Computed values

LDA predicts that Au2HgSiSSe3 [Cm] (remark: doubtful) has a hole mass (harmonic mean over directions) of 0.443 m_e.
mBJ predicts that ScB4N5 [I-4] has a hole mass (harmonic mean over directions) of 1.797 m_e.
rVV10 predicts that HfZrS4 [P-3m1] has a hole mass (harmonic mean over directions) of 0.706 m_e.
PBEsol predicts that SrSnO3 [Imma, no. 74] ((100) biaxial strain, ε = -1%) (remark: doubtful) has a hole mass (harmonic mean over directions) of 1.637 m_e.
r2SCAN+rVV10 predicts that Al3Ga3S6TeSe2 [Cm, no. 8] (+3% (001) biaxial strain, out-of-plane dimension fixed) has a hole mass (harmonic mean over directions) of 0.841 m_e.
HLE16 predicts that GaBPAs [Pmm2, no. 25] has a hole mass (harmonic mean over directions) of 0.252 m_e.
r2SCAN gives ZrGeO4 [Cmmm] a hole mass (harmonic mean over directions) of 1.709 m_e.
r2SCAN predicts that InAlW2O8 [P-3m1, no. 164] (remark: doubtful) has a hole mass (harmonic mean over directions) of 3.218 m_e.
LDA gives C16H11N3 [P-1] (at 2 GPa) a hole mass (harmonic mean over directions) of 1.782 m_e.
LDA gives Ga2Al4P5As [Cm, no. 8] (+3% (001) biaxial strain, out-of-plane dimension fixed) a hole mass (harmonic mean over directions) of 0.264 m_e.
HLE16 gives pyrochlore La2Zr2O7 ((001) biaxial strain, ε = +1%) (remark: doubtful) a hole mass (harmonic mean over directions) of 0.971 m_e.
GLLB-SC predicts that Si3GeC2 [Cmc21] (-0.5% uniaxial strain along [100]) has a hole mass (harmonic mean over directions) of 0.553 m_e.
LDA predicts that MgZn5S3Te3 [P3m1, no. 156] (uniaxial [11-20] strain of +0.75%) has a hole mass (harmonic mean over directions) of 0.230 m_e.
When WSe2 (single layer, P63/mmc) is measured, the hole mass is 0.54 m_e (monolayer, film, ARPES). TM gives WSe2 [P-6m2] (-3% biaxial strain in the (0001) plane) a hole mass (harmonic mean over directions) of 0.637 m_e.
r2SCAN+D3(BJ) gives C10H7Cl2NO3S [P-1, no. 2] (remark: doubtful) a hole mass (harmonic mean over directions) of 4.664 m_e.
GLLB-SC gives davemaoite (CaSiO3) [Pm-3m, no. 221] (under an applied pressure of 3 GPa) (remark: doubtful) a hole mass (harmonic mean over directions) of 0.906 m_e.
r2SCAN+D3(BJ) predicts that CN6O [Pnma] (+2.25% biaxial strain in the (001) plane, other dimensions held) (remark: doubtful) has a hole mass (harmonic mean over directions) of 3.700 m_e.
r2SCAN predicts that MgZn5S6 [C222, no. 21] (uniaxial [001] strain of -1%) has a hole mass (harmonic mean over directions) of 0.568 m_e, a median energy of the optical transitions of 6.916 eV, an energy relative to the unstrained cell of 0.387 meV/atom and a uniaxial stress, positive in tension of -0.564 GPa.
r2SCAN predicts that Ba4Al6O12Te [I-43m, no. 217] (remark: doubtful) has a hole mass (harmonic mean over directions) of 2.132 m_e.
PBEsol gives NaCaHfNbO6 [F-43m] (on the lattice of NaSrHfNbO6) (remark: doubtful) a hole mass (harmonic mean over directions) of 1.479 m_e.
rVV10 gives PbZnTe2 [R3m] (+2% biaxial strain in the (0001) plane) a hole mass (harmonic mean over directions) of 0.343 m_e, an energy relative to the unstrained cell of 4.765 meV/atom and a mean in-plane stress, positive in tension of 1.021 GPa.
optPBE-vdW gives C11H20N2S3 [P1, no. 1] (remark: doubtful) a hole mass (harmonic mean over directions) of 5.856 m_e.
PBEsol gives SrCa2In2As4 [P-1, no. 2] (P-1-ordered) (remark: doubtful: the gap is so narrow that the bands may be inverted) a hole mass (harmonic mean over directions) of 0.175 m_e.
mTASK predicts that CsO2Cl [Cmcm, no. 63] (+3% (100) biaxial strain, out-of-plane dimension fixed) has a hole mass (harmonic mean over directions) of 3.342 m_e.
MGGAC predicts that NaCrTe2 [P-3m1, no. 164] has a hole mass (harmonic mean over directions) of 0.430 m_e and a largest spin moment on one atom of 3.247 μB.
In the lab, unstrained CdTe (F-43m) shows a hole mass of 0.72 m_e. SCAN+rVV10 gives wurtzite CdTe [P6_3mc, no. 186] (shear strain of +1.5% between the [0001] and [11-20] directions) a hole mass (harmonic mean over directions) of 0.208 m_e, an energy relative to the unstrained cell of 0.024 meV/atom and a shear stress of 0.096 GPa.
rev-vdW-DF2 gives La3InTe6 [R3m] a hole mass (harmonic mean over directions) of 0.875 m_e.
r2SCAN+D3(BJ) predicts that C4H8N2O2Se [P-1] (+3% uniaxial strain along [010]) (remark: doubtful: two programs disagree under rVV10) has a hole mass (harmonic mean over directions) of 3.091 m_e.
r2SCAN gives GaTaO4 [Cmmm, no. 65] a hole mass (harmonic mean over directions) of 1.745 m_e, a shear modulus (Hill average) of 110.4 GPa, a Young's modulus (Hill average) of 283.6 GPa, a Poisson's ratio (Hill average) of 0.284 and a longitudinal speed of sound in a polycrystal of 6.762 km/s.
PBEsol predicts that Ga2SeS [P2/m, no. 10] has a hole mass (harmonic mean over directions) of 0.553 m_e.
LDA gives C2H5N3S3 [Cc, no. 9] a hole mass (harmonic mean over directions) of 3.495 m_e.
r2SCAN predicts that GaBr2I [C2/m] (remark: doubtful) has a hole mass (harmonic mean over directions) of 8.267 m_e.